- silicon diselenide (space group No. 72), on the lattice of SiS2: PBE+D3(BJ) K<sub>0</sub> 29 GPa
- zirconium diselenide (space group No. 164): SevenNet-l3i5+D3(BJ) (machine-learned potential) K<sub>0</sub> 38 GPa
- AgGa<sub>2</sub>LiS<sub>4</sub> (space group No. 121): PET-OMat-S+D3(BJ) (machine-learned potential) K<sub>0</sub> 60 GPa
- YPb3 (space group Pm-3m): r²SCAN K<sub>0</sub> 55 GPa
- CdHg<sub>2</sub>Se<sub>3</sub> (space group No. 156): MACE-MPA-0 (machine-learned potential) K<sub>0</sub> 39 GPa
- aluminum phosphide (space group No. 187): SevenNet-l3i5 (machine-learned potential) K<sub>0</sub> 116 GPa; vs observed: AlP (F-43m): bulk modulus = 95 GPa
- Pt (space group Fm-3m): GGA-PBE K<sub>0</sub> 253 GPa; vs observed: bulk modulus = 275.3 GPa
- Co2NCl (space group P-4m2): PET-OMat-S (machine-learned potential) K<sub>0</sub> 89 GPa
- N<sub>8</sub>Si<sub>5</sub>Ti (space group No. 82): DFT-LDA K<sub>0</sub> 249 GPa
- Al<sub>4</sub>SSe<sub>2</sub>Te (space group No. 157): MACE-MPA-0+D3(BJ) (machine-learned potential) K<sub>0</sub> 31 GPa
- NbMo3N4 (space group C2/m): GGA-PBE K<sub>0</sub> 338 GPa
- tetragonal tungsten trioxide (space group No. 129): GGA-PBE K<sub>0</sub> 156 GPa; vs observed: WO3 (P21/c): bulk modulus = 27 GPa
- Hg<sub>3</sub>S<sub>2</sub>Se (space group No. 157): Stillinger-Weber (force field) K<sub>0</sub> 62 GPa
- SSe<sub>2</sub>Sn<sub>4</sub>Te (space group No. 8): PET-OMat-S (machine-learned potential) K<sub>0</sub> 29 GPa
- copper (space group No. 225): SevenNet-0 (machine-learned potential) K<sub>0</sub> 143 GPa; vs observed: bulk modulus = 140 GPa (cold-drawn)
- GaN<sub>5</sub>Sc<sub>4</sub> (space group No. 139): GGA-PBE K<sub>0</sub> 196 GPa
- ScGa2Al3N6 (space group P3m1): PET-OMAD-S (machine-learned potential) K<sub>0</sub> 180 GPa
- ZnGeN2 (space group R3m): MACE-MPA-0 (machine-learned potential) K<sub>0</sub> 147 GPa
- Lu<sub>2</sub>Pd<sub>2</sub>Si (space group No. 127): PET-OMat-S (machine-learned potential) K<sub>0</sub> 97 GPa
- CoPtPdNi (space group P4mm): EAM (force field) K<sub>0</sub> 196 GPa
- cubic SrZrO3 (space group Pm-3m): PET-MAD-S 1.6 (machine-learned potential) K<sub>0</sub> 158 GPa; vs observed: SrZrO3 (Pnma): bulk modulus = 157 GPa (powder, quoted from McKnight et al. and Knight and Bull)
- CdPb<sub>5</sub>Se<sub>6</sub> (space group No. 12): GFN1-xTB (tight binding) K<sub>0</sub> 46 GPa
- L12 Pd3Pt (space group Pm-3m): MACE-MPA-0 (machine-learned potential) K<sub>0</sub> 175 GPa
- HfN<sub>7</sub>Ta<sub>2</sub>W<sub>4</sub> (space group No. 12): SevenNet-0 (machine-learned potential) K<sub>0</sub> 295 GPa